According to HSE03, a (100) slab of GaAl2AsSb2 (Imm2, no. 44) (8.5-Å-thick slab) has an ionization potential of 5.25 eV. According to r2SCAN meta-GGA, Zr(Hf) in HfMoN2 (P-6m2, no. 187) (11.1% Zr doping) has a mean density of states in a window of roughly ±0.4 eV centred on EF of 0.259 states/eV per atom. At the r2SCAN meta-GGA level, the (11-20) surface of NbMo2CN2 (P3m1) (8.8 Å film) shows a mean density of states in a window of roughly ±0.2 eV centred on EF of 0.396 states/eV per atom. At the DFT-LDA level, a (11-20) slab of Li4NCl (R-3m, no. 166) (5.4-Å-thick slab) (remark: doubtful: it includes the strain energy of another functional's geometry) shows a surface formation energy of 0.65 J m⁻². According to DFT (PBEsol), a (0001) slab of beta-Sn3N4 (5.2-Å-thick slab) has a conduction band minimum below the vacuum level of 5.63 eV. According to DFT (PBEsol), a 2D sheet of CrPS4 has a maximum spin magnetic moment on a single atom of 2.761 Bohr magnetons. According to HSEsol, Cr(Pt) in SnPtS4 (P3m1, no. 156) (site fraction 1/4) has a calculated largest gap near EF of 0.701 eV, a calculated energy gap between occupied and unoccupied states of 0.172 eV, a total spin moment ms of the cell of 2 Bohr magnetons and a maximum spin magnetic moment on a single atom of 3.134 Bohr magnetons. At the DFT (PBE) level, ordered LiIn0.5Ga0.5O2 (P-3m1, no. 164) shows a me* of 0.32 m₀. At the DFT (PBEsol) level, v(Ge)^{×} in γ-Mg2GeO4 (28 atoms/cell) shows a calculated energy gap between occupied and unoccupied states of 0.000 eV. According to PET-OMAD-S+D3(BJ) (machine-learned potential), MoSeTe (Pm, no. 6) (remark: without LO-TO splitting) has a highest optical phonon frequency at Γ of 325 cm⁻¹. According to HSE06@PBE, a (100) slab of ordered Al0.5Ga0.5As (P-4m2, no. 115) (10.2-Å-thick slab) has a calculated smallest direct gap of 1.953 eV. According to DFT (PBEsol), a (10-10) slab of wurtzite MgTe (P63mc, no. 186) (15.8-Å-thick slab) has a surface formation energy of 0.33 J m⁻². At the r2SCAN meta-GGA level, the (11-20) surface of KNaI2 (R-3m) (9.4 Å film) shows an ionization potential of 5.79 eV. At the HSE06@PBE level, a (010) slab of Cs2HfS3 (P21/m, no. 11) (3.9-Å-thick slab) shows a calculated E_gap of 3.67 eV. At the DFT (PBE) level, a (110) slab of Na2BrF (P4/mmm, no. 123) (5.6-Å-thick slab) shows an ionization potential of 6.87 eV. According to r2SCAN meta-GGA, LaZnSbO (P4/nmm) has a unit-cell edge length a of 4.226 Å and a c lattice constant of 9.605 Å. Experiment gives LaZnSbO (P4/nmm) a = 4.227, c = 9.538 Å (ZrCuSiAs type, tetragonal, 300 K, X-ray diffraction). According to r2SCAN+rVV10, ordered Sb2Se1.5S0.5Te (Pm, no. 6) has a V/N of 28.8 A^3/atom. At the PET-OMat-S (machine-learned potential) level, a (100) slab of D023 TiAl3 (7.8-Å-thick slab) shows a surface formation energy of 1.62 J m⁻². At the TPSS level, Sc5InN6 (C2/m) (remark: doubtful: it includes the strain energy of another functional's geometry) shows an E_f of -1.62 eV/atom. According to DFT (PBE), a (100) slab of ordered In0.6Ga0.4 (I4/mmm, no. 139) (3.4-Å-thick slab) has a surface formation energy of 0.48 J m⁻². At the HSE06 hybrid DFT level, F substituting for O (site 2 of 2) in BaSr2Ti3O9 (P-3m1) (1 in 18) (remark: doubtful: the moment doesn't fit the electron count, so bands are partly filled on this k-mesh) shows a calculated largest gap near EF of 3.130 eV, a calculated energy gap between occupied and unoccupied states of 0.000 eV, a total spin moment ms of the cell of 0.500 Bohr magnetons and a maximum spin magnetic moment on a single atom of 0.125 Bohr magnetons. At the DFT (PBE) level, ordered Si0.625Ge0.375 (P-43m, no. 215) shows a Voigt–Reuss–Hill shear modulus of 57.93 GPa, a VRH-averaged elastic modulus E of 139.2 GPa, a ν_VRH of 0.202, a Vickers hardness predicted by an empirical model of 8.747 GPa, a polycrystalline longitudinal elastic wave velocity vl of 6.698 km s⁻¹ and a S-wave velocity of the polycrystalline material of 4.094 km s⁻¹. According to PET-OMat-S (machine-learned potential), Ti(Nb)^{×} in TiNbCo4 (F-43m, no. 216) (24-site supercell, all Δμ = 0 relative to the elemental phases) has a formation energy of -0.41 eV. According to DFT (PBE), Si6CSn2Ge3 (Cm, no. 8) (remark: doubtful: the cell and its end members may not have kept one structure) has an excess enthalpy over a mechanical mixture of Cm Si6CSn5 and Cm Si6CGe5 of 48.51 meV per atom.